DFT results

Zr₃Zn₂Si₃ in Pmma | r²SCAN | volume 17 Å³/atom
MgAu₂SiS₄ in I4̄2m | r²SCAN+rVV10 | volume 21 Å³/atom
ordered BaZr₀.₅Ti₀.₅O₃ in R3̄m | HSE06 | volume 14 Å³/atom
La₂NH₃ in I4̄2d | HSE06 | volume 16 Å³/atom
ordered AgAu₂Ga₁.₅Al₁.₅O₆ in P2/m | HSE06 | volume 12 Å³/atom
monazite-type yttrium(III) phosphate | r²SCAN | volume 11 Å³/atom; vs lab value: YPO4 (I41/amd): volume 11.94 Å³/atom (diffraction)
LiCrSiO₄ in Imma | r²SCAN+U | volume 9 Å³/atom
La₂Ni₃PdSb₄ in P4̄m2 | r²SCAN | volume 21 Å³/atom
CsSn₂Ge₃ in C2/m | r²SCAN | volume 28 Å³/atom
HoNi₆Pt₂₄Pb in Pm | r²SCAN | volume 15 Å³/atom
RaSn₁₂Te₁₃ in P1 | r²SCAN+rVV10 | volume 33 Å³/atom
Mg2Sc2Hf2O9 in P-3c1 | HSE06 | volume 12 Å³/atom
WSi₂O₇ in P4bm | r²SCAN | volume 15 Å³/atom
MgHfZr2N4 in I4/mmm | r²SCAN | volume 12 Å³/atom
NaCa3GaAs2Te2 in P21/c | r²SCAN+rVV10 | volume 27 Å³/atom
Nb₃₁VGe₁₅B in Cm | r²SCAN | volume 17 Å³/atom
Li₂Mo₃Se₄ in R3̄ | r²SCAN | volume 19 Å³/atom
ZrMnSi in Pnma | r²SCAN | volume 16 Å³/atom
MgMo6S8 in P1 | r²SCAN | volume 19 Å³/atom
CsTiTaO₅ in Pnma | HSE06 | volume 16 Å³/atom
cerium(IV) orthosilicate in I4₁/amd | r²SCAN | volume 13 Å³/atom; vs lab value: volume 12.49 Å³/atom (diffraction)
hexagonal Y2O2S in P-3m1 | r²SCAN+rVV10 | volume 16 Å³/atom
In₃AsTe₃ in Cm | r²SCAN+rVV10 | volume 34 Å³/atom
Cr₂Ti₂V₂O₉ in P3̄c1 | HSE06 | volume 10 Å³/atom